Simulation summary

orthorhombic Au₃AgRb₃ (Cmcm, #63)
functional: DFT-r2SCAN
volume per atom: 32 A^3/atom

cubic ordered Mg₀.₇₅Zn₀.₂₅O (Pm3̄m, #221)
functional: DFT-HSE06
volume per atom: 9 A^3/atom

Ruddlesden-Popper Sr2TiO4 (I4/mmm)
functional: DFT-HSE06
volume per atom: 14 A^3/atom
expt.: volume = 13.58 Å³/atom (diffraction)

cubic Mo₄SiO₈ (F4̄3m, #216)
functional: DFT-r2SCAN
volume per atom: 11 A^3/atom